With HSEsol, we obtain for 1T-VSe2 (P-3m1) a formation energy of -0.89 eV/atom.
With HSEsol, we obtain for Be<sub>4</sub>B (#129) a formation energy of -0.01 eV/atom. When it is measured, the formation enthalpy is -18.8 kcal/mol (298 K).
Calculations on γ-Ge<sub>3</sub>N<sub>4</sub> with SCAN yield a formation energy of -0.02 eV/atom. When Ge3N4 (phase not stated) is measured, the formation enthalpy is -65.3 kJ/mol (298 K).
With MS2, we obtain for NaBa<sub>2</sub>Cu<sub>3</sub>S<sub>5</sub> (#12) a formation energy of -1.08 eV/atom.
Calculations on Yb<sub>2</sub>Ti<sub>2</sub>O<sub>7</sub> (#227) with r2SCAN+rVV10, corrected for spin-orbit coupling yield a formation energy of -3.54 eV/atom.
With HSEsol, we obtain for tremolite (Ca<sub>2</sub>Mg<sub>5</sub>Si<sub>8</sub>O<sub>22</sub>(OH)<sub>2</sub>) a formation energy of -2.95 eV/atom. When it is measured, the formation enthalpy is -3.1232 eV/atom (tremolite, 298.15 K).
With r2SCAN+D3, we obtain for RbAuCl<sub>4</sub> (#15) a formation energy of -1.18 eV/atom. As measured, it has a formation enthalpy of -614 kJ/mol, or -1.06 eV/atom (isoperibol solution calorimetry).
With HSE06+D3, we obtain for LiN<sub>3</sub> (#12) a formation energy of -0.11 eV/atom. Experimentally, it has a formation enthalpy of 10.8 kJ/mol, or 0.028 eV/atom (298 K).